compound; symmetry; system; method; remark; result; experiment
NV⁻ (diamond host, strain (−0.3, −0.3, 0)%); -; -; ΔSCF r²SCAN with transition dipole from the orbitals; -; radiative lifetime 20.0 ns; -
SnHfO3; R-3; (0001) face; vdW-DF-cx; -; surface energy 0.11 J/m²; -
Ca2PdPt; Fm-3m; -; DFT-r2SCAN; -; "density 7.54 g/cm³; cohesive energy 4.31 eV/atom; states at Fermi level 0.211 per eV per atom"; -
K2SiAs2; Ibam; Ge_As defect; r²SCAN+rVV10, against HSE06's band edges; -; "defect's donor level, below the conduction-band bottom 1.71 eV; dopant's acceptor level above the valence-band top 0.99 eV; defect's deepest level, from the nearer band edge 0.72 eV"; -
NbC on nitride planes Al·Al·Al·Al·Al·Al·Al·Al·Al·Al·Al·Al·Al on GaN at −2.4% strain, In in channel plane 4; -; -; DFT-PBEsol; planes in order from the GaN; "sheet density 22.9 10¹²/cm²; mean barrier height 2.09 eV; least buckling of a nitride plane 0.60 Å; depth of the electron gas 7.89 Å; subband splitting 1.17 eV"; -
ErNi2Sn2; P21/m; -; DFT-r2SCAN; 4f moments left out; net magnetic moment 0.00 μB per atom; -
ZnInIO6; P321; -; HSE06+D3; -; "calculated least direct gap 3.21 eV; density 6.49 g/cm³; energy above competing phases -76 meV/atom"; -
CaMg2Cl6; R-3; -; r²SCAN+rVV10; -; "density 2.33 g/cm³; energy above competing phases 25 meV/atom; cohesive energy 3.92 eV/atom"; -
Al11LaSiO17N2; Cmc2_1; -; DFT-r2SCAN; -; calculated band gap 4.31 eV; -
Ga3Zr; Pm-3m; H_i defect; DFT-r2SCAN; -; "binding energy of one added H atom -1.03 eV; volume that one added H atom takes up 3.9 Å³; change of the cell's net moment with one H atom added 0.00 μB"; -
tantalum dioxyfluoride (TaO2F); P4/mmm; (101) face, another cut; r²SCAN+rVV10; may be polar; surface energy 2.79 J/m²; -
Ag(111)-supported Ag3Pd at a temperature of 50 °C; -; -; RPBE harmonic vibrations; -; M-CO stretch of atop CO 404 cm⁻¹; -
CaGeCl4; C2; -; r²SCAN+rVV10; -; "hole self-trapping energy 0.77 eV; depth of the self-trapped hole's level 2.00 eV"; -
AgCa; Cmcm; (150) face; DFT-r2SCAN; -; surface energy 0.67 J/m²; -
Si, doped with 10^19.15 cm⁻³ Ga, grown at 700 °C; -; -; VASP (PBEsol with hybrid band edges); -; "log10 of the holes per cm³ 19.15; log10 of the compensating charge per cm³ 13.66; supersaturation 0.0950 eV"; -
Cu10Y2Sb2H; P-4m2; -; DFT-r2SCAN; -; net magnetic moment 0.00 μB per atom; -
Pd2LiH; P-3m1; -; DFT-r2SCAN; -; "density 8.07 g/cm³; energy above competing phases 133 meV/atom; cohesive energy 3.23 eV/atom; states at Fermi level 0.25 per eV per atom"; -
cadmium bromide (CdBr2); R-3m; -; HSE06+D3; -; volume 28.1 Å³ per atom; -
H in Cu with 1000 ppm Ti at 170 °C and +1.5 GPa; -; -; DFT-PBE; positive pressure is hydrostatic tension; "migration barrier 0.341 eV; trap's binding energy 0.178 eV"; -
AlRuAc2; Pmmn; -; r²SCAN+rVV10; -; net magnetic moment 0.00 μB per atom; -
GaP with 1×10¹⁷ cm⁻³ Cd at +0.5% strain; -; -; effective-mass theory with HSE06 parameters and dopant level; the next with an even envelope; splitting to the next level 29.0 meV; -
Gd3O4I; I-4m2; -; DFT-r2SCAN; -; formation energy -3.34 eV per atom; -
scheelite-type cesium pertechnetate; -; -; DFT-PBEsol; -; density 3.89 g/cm³; -
Hf4NaSiSb2; I4/mcm; -; DFT-r2SCAN; -; volume 20.4 Å³ per atom; -
LaCuAs2; Fmm2; -; DFT-r2SCAN; -; net magnetic moment 0.00 μB per atom; -
ZnThTeO6; P312; -; r²SCAN+rVV10; -; mean electron effective mass 0.74 electron masses; -
600 °C-grown Ge with 10^19.2/cm³ Ga doping; -; -; VASP (PBEsol with hybrid band edges); -; "log10 of the holes per cm³ 19.20; log10 of the solubility per cm³ 20.39; supersaturation -0.541 eV"; -
Mo2SbS2; P2_1/m; -; DFT-PBEsol; -; "mean surface energy of the equilibrium shape 0.78 J/m²; share of the equilibrium shape on its main form of face 48 %; flatness of the equilibrium shape 1.85; elongation of the equilibrium shape 1.2; sphericity of the equilibrium shape 0.81; formation energy of a 5 nm particle -0.483 eV per atom"; -
rocksalt barium sulfide; -; -; DFT-HSE06; -; calculated least direct gap 3.28 eV; smallest direct gap 3.94 eV (NaCl type, single crystal, 2 K, direct gap at X point)
rocksalt lutetium monosulfide; Fm-3m; -; DFT-r2SCAN; -; formation energy -2.07 eV per atom; formation enthalpy -416.6 kJ/mol (powder, 298 K, Knudsen effusion mass spectrometry with Gibbs-Duhem integration)
SmNi2Ge2; I4/mmm; (001) surface; RPBE; -; adsorption energy of N by RPBE -0.21 eV; -
KLiBeS2; I-4m2; S vacancy; the study of a defect in DD-RSH-CAM (on r²SCAN's structures); -; "defect's acceptor level by DD-RSH-CAM, above the valence-band top 4.74 eV; defect's deepest level by DD-RSH-CAM, from the nearer band edge 2.60 eV; anion vacancy's donor level below the conduction-band bottom, by DD-RSH-CAM 1.80 eV"; -